Calculated properties

Formula, Symmetry, System, Method, Remark, Result, experiment
ordered Zr₀.₇₅Ti₀.₂₅N, Pm3̄m, -, PET-OMat-S (machine-learned potential), -, isotropic shear modulus μ (Hill approximation) 130.0 GPa; isotropic Young's modulus in the Voigt–Reuss–Hill (VRH) scheme 330.4 GPa; C11 484.4 GPa; C12 118.0 GPa; C44 103.0 GPa; Poisson's ratio (Voigt–Reuss–Hill average) 0.271, -
NaLiS2, P63/mmc, -, SevenNet-l3i5 (machine-learned potential), -, isotropic shear modulus μ (Hill approximation) 4.55 GPa; isotropic Young's modulus in the Voigt–Reuss–Hill (VRH) scheme 12.76 GPa; C11 33.88 GPa; C12 32.85 GPa; C13 4.72 GPa; C33 44.77 GPa, -
GaNbC₂, P6₃mc, -, DFT-PBEsol, -, isotropic shear modulus μ (Hill approximation) 58.28 GPa; isotropic Young's modulus in the Voigt–Reuss–Hill (VRH) scheme 155.7 GPa; C11 270.3 GPa; C12 124.5 GPa; C13 91.13 GPa, -
Zr₄MgAlC₂, P6̄m2, -, PET-OMat-S (machine-learned potential), -, isotropic shear modulus μ (Hill approximation) 56.15 GPa; isotropic Young's modulus in the Voigt–Reuss–Hill (VRH) scheme 141.0 GPa; C11 208.4 GPa; C12 61.53 GPa; C13 39.14 GPa; C33 174.3 GPa, -
TiMo₃N₄, P2/m, -, PET-MAD-S 1.6 (machine-learned potential), -, isotropic shear modulus μ (Hill approximation) 167.9 GPa; isotropic Young's modulus in the Voigt–Reuss–Hill (VRH) scheme 416.2 GPa; Poisson's ratio (Voigt–Reuss–Hill average) 0.240; polycrystalline longitudinal sound velocity 7.749 km s⁻¹; vt (polycrystal) 4.533 km s⁻¹; θD^el 695.7 K, -
RbGaF₄, I4̄m2, lattice fixed to that of CsGaF₄, PET-MAD-S 1.6 (machine-learned potential), -, isotropic shear modulus μ (Hill approximation) 2.73 GPa; isotropic Young's modulus in the Voigt–Reuss–Hill (VRH) scheme 7.40 GPa; C11 17.13 GPa; C12 13.09 GPa; C13 2.83 GPa; C33 11.07 GPa, -
FeCo2Ni4Cu, Pmm2, -, MACE-MPA-0 (machine-learned potential), -, isotropic shear modulus μ (Hill approximation) 93.64 GPa; isotropic Young's modulus in the Voigt–Reuss–Hill (VRH) scheme 241.6 GPa; Poisson's ratio (Voigt–Reuss–Hill average) 0.290; polycrystalline longitudinal sound velocity 6.022 km s⁻¹; vt (polycrystal) 3.275 km s⁻¹; θD^el 485.8 K, -
CuCd₃Zn₂O₆, P3m1, -, MACE-MPA-0 (machine-learned potential), -, isotropic shear modulus μ (Hill approximation) 20.68 GPa; isotropic Young's modulus in the Voigt–Reuss–Hill (VRH) scheme 58.14 GPa; C11 133.7 GPa; C12 86.04 GPa; C13 82.16 GPa; C33 160.9 GPa, -
bcc iron, -, -, CHGNet 0.3.0 (machine-learned potential), -, isotropic shear modulus μ (Hill approximation) 25.63 GPa; isotropic Young's modulus in the Voigt–Reuss–Hill (VRH) scheme 71.33 GPa; C11 111.3 GPa; C12 108.3 GPa; C44 78.39 GPa; Poisson's ratio (Voigt–Reuss–Hill average) 0.391, "shear modulus 82 GPa (α bcc), Young's modulus 212 GPa (polycrystal, 293 K, flexural resonance), C11 233.1 GPa (α, single crystal, 300 K, adiabatic), C12 140 GPa (α, 298 K), C44 116 GPa (α (ferrite), single crystal), Poisson's ratio 0.29 (α, bcc)"
B2 ScPt, Pm-3m, -, SevenNet-0 (machine-learned potential), -, isotropic shear modulus μ (Hill approximation) 8.39 GPa; isotropic Young's modulus in the Voigt–Reuss–Hill (VRH) scheme 24.64 GPa; C11 132.8 GPa; C12 132.1 GPa; C44 26.24 GPa; Poisson's ratio (Voigt–Reuss–Hill average) 0.469, -
Co₂AlCu, P6̄m2, -, EAM (force field), -, isotropic shear modulus μ (Hill approximation) 41.80 GPa; isotropic Young's modulus in the Voigt–Reuss–Hill (VRH) scheme 111.7 GPa; C11 162.2 GPa; C12 96.28 GPa; C13 72.53 GPa; C33 216.5 GPa, -
L12 PtNi3, Pm-3m, -, PET-OMat-S (machine-learned potential), -, isotropic shear modulus μ (Hill approximation) 89.00 GPa; isotropic Young's modulus in the Voigt–Reuss–Hill (VRH) scheme 233.5 GPa; C11 284.3 GPa; C12 168.1 GPa; C44 118.5 GPa; Poisson's ratio (Voigt–Reuss–Hill average) 0.312, -
ordered Zn₀.₅Hg₀.₅Te, P3m1, -, DFT (LDA), -, isotropic shear modulus μ (Hill approximation) 18.63 GPa; isotropic Young's modulus in the Voigt–Reuss–Hill (VRH) scheme 49.65 GPa; C11 73.59 GPa; C12 38.39 GPa; C13 31.84 GPa; C33 94.41 GPa, -
Al₆AsSb₅, Cm, -, MACE-MPA-0 (machine-learned potential), -, isotropic shear modulus μ (Hill approximation) 25.75 GPa; isotropic Young's modulus in the Voigt–Reuss–Hill (VRH) scheme 66.79 GPa; Poisson's ratio (Voigt–Reuss–Hill average) 0.297; empirically estimated Vickers hardness 3.888 GPa; polycrystalline longitudinal sound velocity 4.676 km s⁻¹; vt (polycrystal) 2.513 km s⁻¹, -
CdCoO₂, P4̄m2, -, PET-OMat-S (machine-learned potential), not the ground state, isotropic shear modulus μ (Hill approximation) 23.70 GPa; isotropic Young's modulus in the Voigt–Reuss–Hill (VRH) scheme 66.28 GPa; C11 158.8 GPa; C12 71.11 GPa; C13 99.94 GPa; C33 119.8 GPa, -
tungsten (W), Im3̄m, -, EAM (force field), -, isotropic shear modulus μ (Hill approximation) 158.5 GPa; isotropic Young's modulus in the Voigt–Reuss–Hill (VRH) scheme 405.9 GPa; C11 514.8 GPa; C12 204.8 GPa; C44 160.9 GPa, "shear modulus 152 GPa (single crystal, same in all crystal directions), Young's modulus 407 GPa (wire), C11 523.3 GPa (single crystal, 300 K, adiabatic), C12 205 GPa (bcc), C44 153 GPa (single crystal)"
tetragonal rutile tin dioxide, -, -, DFT-PBEsol, -, isotropic shear modulus μ (Hill approximation) 87.75 GPa; isotropic Young's modulus in the Voigt–Reuss–Hill (VRH) scheme 228.2 GPa; C11 228.8 GPa; C12 161.3 GPa; C13 142.9 GPa; C33 402.8 GPa, "shear modulus 101.8 GPa (cassiterite (rutile structure), 298 K, isotropic average), Young's modulus 263 GPa (298 K), C11 262 GPa (single crystal, ultrasonic pulse superposition), C12 177 GPa (single crystal, ultrasonic pulse superposition), C13 155.5 GPa (cassiterite (rutile structure), 298 K), C33 449 GPa (single crystal, ultrasonic pulse superposition)"
CsCaClI₂, P4/mmm, -, MACE-MPA-0 (machine-learned potential), -, isotropic shear modulus μ (Hill approximation) 8.99 GPa; isotropic Young's modulus in the Voigt–Reuss–Hill (VRH) scheme 23.00 GPa; C11 33.81 GPa; C12 6.61 GPa; C13 8.02 GPa; C33 45.31 GPa, -
Cd2Zn2Se2TeS, P3m1, -, PET-MAD-S 1.6 (machine-learned potential), -, isotropic shear modulus μ (Hill approximation) 19.97 GPa; isotropic Young's modulus in the Voigt–Reuss–Hill (VRH) scheme 53.08 GPa; C11 76.91 GPa; C12 37.91 GPa; C13 34.48 GPa; C33 101.1 GPa, -
Ba3ZrHf2O9, P4/mmm, -, SevenNet-l3i5 (machine-learned potential), -, isotropic shear modulus μ (Hill approximation) 94.76 GPa; isotropic Young's modulus in the Voigt–Reuss–Hill (VRH) scheme 236.1 GPa; Poisson's ratio (Voigt–Reuss–Hill average) 0.246; polycrystalline longitudinal sound velocity 6.165 km s⁻¹; vt (polycrystal) 3.580 km s⁻¹; θD^el 479.2 K, -
HfVCN, R3m, -, MACE-MPA-0 (machine-learned potential), -, isotropic shear modulus μ (Hill approximation) 133.0 GPa; isotropic Young's modulus in the Voigt–Reuss–Hill (VRH) scheme 337.9 GPa; C11 420.9 GPa; C12 149.8 GPa; C13 153.8 GPa; C33 448.1 GPa, -
Heusler Ru₂TiSn, Fm3̄m, lattice fixed to that of Ru₂FeSn, DFT-r2SCAN, -, isotropic shear modulus μ (Hill approximation) 134.1 GPa; isotropic Young's modulus in the Voigt–Reuss–Hill (VRH) scheme 344.5 GPa; C11 446.0 GPa; C12 177.1 GPa; C44 133.8 GPa; Poisson's ratio (Voigt–Reuss–Hill average) 0.285, -
MoWCr2N2, P4mm, -, PET-OMat-S (machine-learned potential), -, isotropic shear modulus μ (Hill approximation) 135.0 GPa; isotropic Young's modulus in the Voigt–Reuss–Hill (VRH) scheme 353.4 GPa; C11 471.8 GPa; C12 353.0 GPa; C13 153.0 GPa; C33 533.1 GPa, -
ScFe₃O₆, R3, -, CHGNet 0.3.0 (machine-learned potential), -, isotropic shear modulus μ (Hill approximation) 51.04 GPa; isotropic Young's modulus in the Voigt–Reuss–Hill (VRH) scheme 136.4 GPa; C11 219.8 GPa; C12 119.1 GPa; C13 98.69 GPa; C33 183.8 GPa, -